* InBSb2(11-20) (P3m1), slab thickness = 8.1 Å: GGA-PBEsol ionization energy 4.4 eV
* CsY, (10-10)-oriented slab, around 8 Å in thickness: GGA-PBEsol a-axis lattice constant 3.726 angstrom, b lattice parameter 21.40 angstrom, average nearest-neighbor distance 3.488 angstrom, thickness d from the bottommost to the topmost atom 8.290 angstrom
* GaAlAsSb (P3m1), under -2% of biaxial strain in the (0001) plane (on the ordered crystal's own axes): DFT-LDA calculated largest gap near EF 0.270 eV, calculated ε(lowest unoccupied) − ε(highest occupied) 0.270 eV
* NiCu2(100) (Immm), slab thickness = 6.2 Å: GGA-PBEsol specific surface energy 2.2 J/m²
* ε-FeSi: HSEsol (remark: doubtful: the step to a band edge, which was taken from another method's bands, may not hold here) calculated smallest valence-to-conduction band gap at the same k-point 1.382 eV [measured: smallest direct gap 0.07 eV (cubic FeSi (B20), single crystal, 7 K, spectroscopic ellipsometry)]
* α-PbO (P4/nmm), sheet, 2 layers: rev-vdW-DF2 cleaving energy 0.3 J/m²
* InGa3AlPAs4 (Cm): vdW-DF conduction-band effective mass 0.06 m_e
* BiSbSeTe2 (P2/m), 2D sheet, thickness 1 layer: optB88-vdW (remark: doubtful: it includes the strain energy of another functional's geometry) formation energy from the elements -0.2 eV atom⁻¹
* beta-Si3N4 (P63/m), point defect C_N (site 1 of 2), 1 out of 16: HSE calculated largest gap near EF 2.421 eV, calculated ε(lowest unoccupied) − ε(highest occupied) 1.915 eV, M_tot per cell 1 Bohr magnetons, largest local spin magnetic moment μ_spin 0.386 Bohr magnetons [measured: undoped Si3N4 (amorphous): band gap 5.0 eV (approximate value)]
* InAl5Sb6 (C222), neutral Al vacancy (site 2 of 3), 24-atom cell: GGA-PBEsol (remark: doubtful) M_tot per cell 0.254 Bohr magnetons, largest local spin magnetic moment μ_spin 0.020 Bohr magnetons
* LaNiBN (P4/nmm): MACE-MPA-0 (machine-learned potential) volume per atom 13 Å³ per atom [measured: volume 13.29 Å³/atom (diffraction)]
* AlSi2 (R-3m): PET-OMat-S (machine-learned potential) highest zone-center phonon frequency of the computed cell 379.8 1/cm
* rock-salt BaSe (Fm-3m), (001) surface, 9.9 Å film: TPSS (remark: doubtful: it includes the strain energy of another functional's geometry) specific surface energy 0.3 J/m²
* Hf2TaNbV8 (R3m): PW91 E_mix (ref. HfTaV4 and HfNbV4, both R-3m) 0.418 meV per atom
* HfPdSi (Pnma): PET-OMat-S+D3(BJ) (machine-learned potential) volume per atom 16 Å³ per atom [measured: volume 16.05 Å³/atom (diffraction)]
* TaWS4 (P-6m2), point defect Sb_S (next to 3 W), 6.25% Sb-doped: DFT-LDA density of states within about 0.4 eV of the Fermi energy 0.511 states/eV per atom
* Al2PAs (P-4m2): DFT-LDA calculated smallest valence-to-conduction band gap at the same k-point 1.466 eV
* NaCoOTe(11-20) (R3m), slab thickness = 9.8 Å: GGA-PBEsol (remark: doubtful: the cells may differ in a second way, such as a distortion that only some of them made, so their differences needn't come from the stated change) ionization energy 4.1 eV
* WZ InP(11-20), slab thickness = 6.3 Å: GGA-PBE calculated bandgap energy 1.3 eV [measured: InP (P63mc): band gap 1.42 eV (nanostructure, 300 K, photoluminescence)]
* hexagonal close-packed Rh(10-11), slab thickness = 10.3 Å: optB88-vdW work function φ 5.4 eV [measured: Rh (Fm-3m): work function 4.6 eV (photoelectric)]
* 1T-HfS2 (P-3m1), neutral S interstitial, under -3% of biaxial strain in the (0001) plane, 27-atom cell: PBE+D3(BJ) maximum host-atom displacement 1.045 angstrom
* Si7C3 (Cm), point defect V_C^× (site 3 of 3), 30-atom host supercell: LAK density of states within about 0.4 eV of the Fermi energy 0.168 states/eV per atom
* SrAuSi3 (I4mm), point defect Pd_Au, ε_biaxial = +0.75%, strain plane (001) in the ordered-cell basis, doping level 1/9: optB86b-vdW (remark: doubtful: it includes the strain energy of another functional's geometry) substitution energy E_sub -0.8 eV
* AgAl3(11-20) (P-6m2), slab thickness = 10.1 Å: r²SCAN work function φ 4.2 eV